DFT results

crystal & space group & case & lab value & method & remark & result \\
\hline
EuNi2Ga & P6_3/mmc & - & - & SevenNet-l3i5 (machine-learned potential) & - & shear modulus (Hill average) 32.37 GPa; Young's modulus (Hill average) 84.41 GPa; elastic constant C11 157.6 GPa; elastic constant C12 70.78 GPa; elastic constant C13 30.11 GPa; elastic constant C33 99.61 GPa \\
CaH2 & Fm-3m & +0.5% biaxial strain parallel to (001) & - & r2SCAN0 & - & calculated band gap 2.01 eV \\
MoSn3Se8 & - & sheet & - & PBEsol+SOC & not the ground state & net moment 0.07 μB per atom \\
ordered Ge0.2Si0.8C & P3m1 & - & - & PET-MAD-S 1.6 (machine-learned potential) & - & lowest optical phonon at the zone centre (negative if imaginary) 133.3 cm⁻¹ \\
CsCl-type CdLa & - & - & - & PET-MAD-S 1.6 (machine-learned potential) & - & longitudinal speed of sound in a polycrystal 2.975 km/s; transverse speed of sound in a polycrystal 1.229 km/s; elastic Debye temperature 133.1 K \\
hexagonal ZnTe & P6_3mc & - & volume 27.59 Å³/atom (diffraction) & HSE06 hybrid DFT & - & volume 29.0 Å³ per atom \\
TiAsO4F & C2/m & - & - & HSE06 hybrid DFT & - & calculated band gap 4.78 eV \\
C6H8FNTe2 & P4_1 & - & - & r2SCAN+D3(BJ)-ATM & - & energy of formation -0.03 eV per atom \\
Ag5Al4 & P-1 & +1.5% uniaxial strain along [001] & - & DFT (PBEsol) & - & density of states within about 0.2 eV of the Fermi level 0.221 states/eV per atom; energy relative to the unstrained cell 1.473 meV/atom; uniaxial stress, positive in tension 2.037 GPa \\
Ca2Y2O4IBr & P4mm & - & - & r2SCAN meta-GGA & - & energy of formation -3.17 eV per atom \\
Ge2S2SeTe & Pm & +1.5% biaxial strain in the (100) plane & - & rev-vdW-DF2 & - & volume 23.3 Å³ per atom \\
Ta2VFe3 & P6_3/mmc & - & - & DFT (PBEsol) & - & net moment 0.41 μB per atom \\
GeS2 & P21/c & - & - & r2SCAN meta-GGA & - & mean distance from the Ge site to its 4 nearest neighbours 2.232 Å \\
Sr2Zn3Ge5 & P-4m2 & - & - & PET-MAD-S 1.6 (machine-learned potential) & - & volume 21.1 Å³ per atom \\
Ti5Cu3Pt2 & P3m1 & - & - & PET-OMat-S (machine-learned potential) & - & elastic constant C44 37.95 GPa; Poisson's ratio (Hill average) 0.391; longitudinal speed of sound in a polycrystal 4.345 km/s; transverse speed of sound in a polycrystal 1.835 km/s; elastic Debye temperature 249.2 K \\
CsTlTaCl6 & P3m1 & -3% biaxial strain parallel to (0001) & - & DFT (PBEsol) & - & volume 27.0 Å³ per atom \\
Co3Al2 & R-3m & uniaxial strain ε = +1.6% along [0001] & - & DFT (PBEsol) & - & volume 12.5 Å³ per atom \\
AgCu2BiSe4 & I-42m & - & - & SG4 & - & volume 24.2 Å³ per atom \\
LuHI2 & P6_3/mmc & - & - & rev-vdW-DF2 & - & calculated band gap 2.72 eV \\
CdS & Cmcm & - & CdS (greenockite, P63mc): formation enthalpy -161.9 kJ/mol (298.15 K) & r2SCAN+rVV10 & - & energy of formation -0.66 eV per atom \\
Zr2Nb2B3 & C2/m & - & - & HISS & - & volume 14.9 Å³ per atom \\
Ba2Hg2AsSbF2 & P4mm & - & - & PET-MAD-S 1.6 (machine-learned potential) & without LO-TO splitting & top optical phonon 224 cm⁻¹ \\
Sc2TiVO6 & R3 & - & - & DFT (PBEsol) & not the ground state & energy of formation -3.12 eV per atom \\
V3W2 & C2/m & - & - & HSE06 hybrid DFT & - & volume 14.1 Å³ per atom \\